## Pd3Ru2PtSi3 (Amm2)
DFT-PBEsol results
density of states within about 0.4 eV of the Fermi level: 0.597 states/eV per atom

## MgZnO2 (P3m1), (11-20) surface, film thickness 9.9 Å
HSE06@PBE results
theoretical band gap: 3.76 eV
measured: MgZnO2 (alloy, P63mc): band gap 4.5 eV (film)

## Ba2TiSnO6 (Fm-3m), Bi_Sn, 1/4 substitution
DFT-r2SCAN results
substitution energy: 3.22 eV

## CrB-type NbB, (001) surface, film thickness 6.3 Å
DFT-PBEsol results
remark: doubtful: it includes the strain energy of another functional's geometry
surface energy: 3.58 J/m2

## ZrTi2N3 (P-3m1), (10-10) surface, film thickness 5.3 Å
WC results
work function: 4.07 eV

## Mg2Hg2ZnTe5 (Cm), (010) surface, film thickness 4.5 Å
PBE0@PBE results
theoretical band gap: 3.38 eV

## Ti2Zn3Rh3 (Fmmm)
DFT-PBEsol results
density: 9.017 g/cm³
mean distance to the nearest neighbour: 2.597 Å
lattice constant a: 6.461 Å
lattice constant b: 8.136 Å
lattice constant c: 8.416 Å
mean distance from Rh to its 12 nearest neighbours: 2.725 Å

## WGeSi, slab cut parallel to the (001) plane, ~12 Å slab cut parallel to {101} of the tetragonal parent structure, with Ti occupying the outermost Ge sites
DFT-PBEsol results
work function: 3.40 eV

## B1 AlN, C_N, x_C = 6.25%
PBE0+D3(BJ)-ATM results
remark: doubtful
net spin moment of the cell: 1 μB

## Mg2Cd3O5 (C2/m), neutral V_O (next to 2 Cd and 4 Mg), 30-atom supercell
HSE06@PBE results
theoretical widest gap near the Fermi level: 1.730 eV
theoretical gap between filled and empty levels: 1.730 eV

## lautite (CuAsS), (001) surface, film thickness 5.4 Å
DFT-r2SCAN results
density of states within about 0.2 eV of the Fermi level: 0.296 states/eV per atom

## calcite-type NaNO3, neutral V_Na, 40-atom cell, μ_i = μ_i(pure element)
revPBE+D3(BJ) results
remark: doubtful: it includes the strain energy of another functional's geometry
formation energy: 5.06 eV

## rhombohedral B13C2, neutral V_B (next to 2 C), 30-atom host supercell, C-rich regime
rSCAN results
remark: doubtful: it includes the strain energy of another functional's geometry
formation energy: 0.78 eV

## SnPbSi4Ge6 (Cm)
DFT-PBEsol results
volume: 23.7 Å³/atom

## Cs4Sb3As3 (Cm)
HSE06@PBE results
theoretical band gap: 0.79 eV

## Na3AgF4 (Pm-3m)
PBE+rVV10L results
electron effective mass: 0.49 m_e

## PbSn3O4 (Amm2), 2D sheet, 1L
PBE+D3(BJ) results
remark: doubtful
ionization potential: 5.29 eV

## YAl2InN4 (Cmmm)
DFT-PBE results
electron effective mass: 0.15 m_e

## L10 AgAu (P4/mmm)
r2SCAN+rVV10 results
density of states within about 0.4 eV of the Fermi level: 0.254 states/eV per atom
Drude plasma energy (mean over directions): 8.737 eV
Drude plasma energy (in the basal plane): 8.878 eV
Drude plasma energy (along c): 8.449 eV
resistivity times mean free path, ρλ (mean over directions): 9.071 10⁻¹⁶ Ω m²
resistivity times mean free path, ρλ (in the basal plane): 8.628 10⁻¹⁶ Ω m²
measured: Au0.5Ag0.5 (alloy, Fm-3m): plasma energy 9.02 eV (film, Drude term of a Drude plus two-critical-point model)

## Cs2NaAgF6 (I4/mmm)
PET-MAD-S 1.6 (machine-learned potential) results
remark: doubtful: the cell and its end members may not have kept one structure
energy of mixing from CsAgF3 and CsNaF3 in the I4/mcm structure: -144.7 meV/atom

## PdNiP (P31m), neutral C_i, 27-atom supercell
LAK results
density of states within about 0.4 eV of the Fermi level: 0.477 states/eV per atom

## AuAl (P21/m), (100) surface, film thickness 19.1 Å
DFT-r2SCAN results
work function: 4.33 eV

## ZnSiN2 (R3m)
GLLB-SC results
electron effective mass: 0.26 m_e

## LiCrPBr (P3m1), Se_Br, 1/9 substitution
DFT-PBEsol results
lattice constant a: 3.532 Å
lattice constant c: 6.374 Å
mean distance from the doped site to its 6 nearest neighbours: 2.623 Å
change in volume per atom: -0.886 %

## CsHg2 (Fd-3m)
DFT-PBE results
remark: doubtful
density of states within about 0.4 eV of the Fermi level: 0.732 states/eV per atom

## W2Mo3Si3 (Ibam), Bi_Si (next to 4 Mo, 2 Si and 4 W), x_Bi = 16.7%
DFT-r2SCAN results
lattice constant a: 9.841 Å
lattice constant b: 9.783 Å
lattice constant c: 5.036 Å
mean distance from the doped site to its 10 nearest neighbours: 2.719 Å
change in volume per atom: 6.516 %

## Ta2NbN3 (P3), W_Nb (3-fold site), 1/6 substitution
DFT-r2SCAN results
remark: doubtful: it includes the strain energy of another functional's geometry
substitution energy: 1.93 eV

## InGaTe5 (I-4), (100) surface, film thickness 7.9 Å
PET-MAD-S 1.6 (machine-learned potential) results
surface energy: 0.19 J/m2

## GaAl2 (C2/c), (001) surface, 11.5 Å film
DFT (LDA) results
remark: doubtful: it includes the strain energy of another functional's geometry
surface energy: 0.91 J/m2

## TiWN (P3m1), (11-20) surface, film thickness 6.0 Å
DFT-PBE results
work function: 3.55 eV

## InGa3P4 (P3m1), (11-20) surface, film thickness 4.0 Å
HSE06@PBE results
theoretical smallest direct gap: 2.744 eV

## TiTaRu2 (P4/mmm)
PET-MAD-S 1.6 (machine-learned potential) results
shear modulus (Hill average): 76.99 GPa
Young's modulus (Hill average): 199.3 GPa
elastic constant C11: 252.2 GPa
elastic constant C12: 110.3 GPa
elastic constant C13: 121.0 GPa
elastic constant C33: 242.1 GPa